DFT results

Li2MgCdAs2 [P-4m2] by revTPSS → average volume per atom 19.9 A^3/atom
AlAg₂ [No. 225] by BLYP → average volume per atom 21.2 A^3/atom
Al₃BP₃As [No. 25], biaxially strained by +0.5% in the (001) plane by GFN1-xTB (tight binding) → average volume per atom 19.0 A^3/atom
InCsC₂S₆ [No. 148] by r2SCAN → average volume per atom 26.9 A^3/atom
Ti2NiAu [P4mm], +2.4% biaxial strain in the (100) plane by r2SCAN → average volume per atom 15.4 A^3/atom
white tin (Sn) by TPSS → average volume per atom 27.6 A^3/atom [observed: volume 27.05 Å³/atom (diffraction)]
Sb₂S₂Se [No. 166], at 4.5 GPa by CHGNet 0.3.0+D3(BJ) (machine-learned potential) (remark: doubtful: it relaxed to a cell whose proportions differ from the given one's by over 8%) → average volume per atom 21.7 A^3/atom
D022 Al₃V, uniaxial strain ε = -1.6% along [100] by PBEsol → average volume per atom 14.3 A^3/atom
CoRhFeSi [No. 216], uniaxial strain ε = -1% along [001] by rev-vdW-DF2 → average volume per atom 12.0 A^3/atom
3R-TaSe₂, at 6 GPa by BEEF-vdW → average volume per atom 20.6 A^3/atom [observed: TaSe2 (P63/mmc) at ambient pressure: volume 21.67 Å³/atom (diffraction)]
L12 CuAu₃, uniaxial strain ε = -3% along [111] by PET-OMAD-S (machine-learned potential) → average volume per atom 15.6 A^3/atom [observed: unstrained CuAu3 (Pm-3m): volume 15.76 Å³/atom (diffraction)]
GaAuCoTi [No. 119], at 4 GPa by PBEsol → average volume per atom 13.8 A^3/atom
Sc5BN6 [P2/m] by PBEsol → average volume per atom 10.4 A^3/atom
Pt7Ni [Fm-3m], +2% biaxial strain in the (001) plane by PBEsol → average volume per atom 14.8 A^3/atom
AlLaSi [No. 187] by HSE06 → average volume per atom 22.8 A^3/atom
NbHf₃C₂N₂ [No. 123] by r2SCAN+SOC → average volume per atom 11.7 A^3/atom